First-principles data

Crystal; Symmetry; Case; Functional; Remark; Result; experiment
Na2GeSeTe; P21/m; -; GGA-PBEsol; -; B_0 20 GPa; -
Ba2GeSe4; Ama2; -1.6% biaxial strain in the (001) plane; r²SCAN; -; "longest Ba–neighbour distance in the first coordination sphere 3.922 Å; ε_⊥ (normal to the (001) plane) 1.222 %"; -
AlZn; I41/amd; -; r²SCAN; -; "density ρ 4.996 g/cm^3; average nearest-neighbor distance ⟨d_NN⟩ 2.786 Å; lattice parameter a 3.941 Å; unit cell dimension c 7.907 Å; average nearest-neighbor distance at the 12-coordinate Zn site 2.790 Å"; -
SnS2; Pnnm; on the lattice of PbS2; vdW-DF2; without LO-TO splitting; highest Γ-point phonon frequency 403 cm^-1; unstrained SnS2 (P-3m1): highest zone-centre phonon 339 cm⁻¹ (single crystal, room-temperature far-infrared reflectivity)
Ti3ZnAl3Si2; P-62m; on the lattice of Sc3ZnAl3Si2; mTASK; -; "density of states within about 0.2 eV of the Fermi energy 0.449 states/eV per atom; spin polarization P close to the Fermi level 26.03 %; largest on-site spin moment 1.302 μB"; -
AgPtNiZn; I-4m2; on the lattice of MgPtNiZn; r²SCAN; -; "average nearest-neighbor distance ⟨d_NN⟩ 2.633 Å; average nearest-neighbor distance at the 12-coordinate Ag site 2.696 Å"; -
BaAlGaSe4; Ama2; +1.5% uniaxial strain along [001]; DD-RSH-CAM; -; calculated VBM–CBM gap 3.96 eV; -
Au2GeTe3; Cmc21; on the lattice of Au2SiTe3; r2SCAN+D3(BJ); -; "average nearest-neighbor distance ⟨d_NN⟩ 2.590 Å; average nearest-neighbor distance at the 4-coordinate Ge site 2.599 Å"; -
CuAg; P-6m2; -; vdW-DF3-opt1; -; average volume per atom 14.4 A^3/atom; -
Ti2GaGe3; Amm2; +2.4% biaxial strain in the (001) plane; r²SCAN; without LO-TO splitting; highest Γ-point phonon frequency 273 cm^-1; -
Ce2AuZnSi2; P-6m2; -; r²SCAN; doubtful: the cell isn't fully relaxed; "density of states within about 0.2 eV of the Fermi energy 1.417 states/eV per atom; spin polarization P close to the Fermi level 66.26 %; largest on-site spin moment 1.063 μB"; -
MgHgS2; C2/m; -; GGA-PBEsol; -; electron effective mass m* 0.43 m₀; -
Nb2Ta; C2/m; +0.5% uniaxial strain along [100]; rev-vdW-DF2; -; calculated VBM–CBM gap 0.00 eV; -
SnGeSeTe; R3m; at 1 GPa; LDA; -; calculated lowest direct bandgap 0.391 eV; -
Fe2Co; P-3m1; +3% biaxial strain in the (0001) plane, other dimensions held; GGA-PBEsol; -; lowest optical phonon frequency at Γ (imaginary shown as negative) 189.9 cm^-1; -
Ga2AlBAs4; R3m; -; rMS-RPBEl; doubtful: the gap is so narrow that the bands may be inverted; electron effective mass m* 0.10 m₀; -
Ba2Li2CoO2Se2; I4/mmm; -; PET-OMat-S (machine-learned potential); doubtful: it relaxed to a cell whose proportions differ from the given one's by over 8%; lowest optical phonon frequency at Γ (imaginary shown as negative) 75.03 cm^-1; -
In4GaP4Sb; Imm2; at 4.5 GPa; r²SCAN; -; lowest optical phonon frequency at Γ (imaginary shown as negative) 29.98 cm^-1; -
HfSn2S6; R-3; at 0.5 GPa; LDA; -; calculated lowest direct bandgap 0.800 eV; -
HfPt2Se6; R-3; -; HSE06+D3(BJ); -; average volume per atom 21.5 A^3/atom; -
LaAgCuAl3; P-6m2; -; GGA-PBEsol; -; "in-plane ρλ product 15.91 10⁻¹⁶ Ω m²; ρλ along the c-axis 20.86 10⁻¹⁶ Ω m²; Hill-averaged Poisson ratio 0.256; longitudinal wave speed c_L in a polycrystal 5.381 km/s; transverse elastic wave velocity in the polycrystal 3.083 km/s; Debye temperature from elastic wave velocities 386.5 K"; -
NbNi3; Fmmm; -; MACE-MPA-0 (machine-learned potential); -; average volume per atom 12.6 A^3/atom; NbNi3 (Pmmn): volume 12.44 Å³/atom (diffraction)
Ca2Rh3Al; R-3m; -; r²SCAN; -; ρ(300 K) 26.1 uOhm cm; -
zinc blende CdSe; -; -1% biaxial strain in the (110) plane; HSE06; -; "calculated lowest direct bandgap 1.467 eV; strain-induced change in total energy 1.405 meV/atom; ⟨σ_∥⟩ (tension positive) -0.789 GPa"; unstrained CdSe (cubic, F-43m): band gap 1.77 eV (0 K value)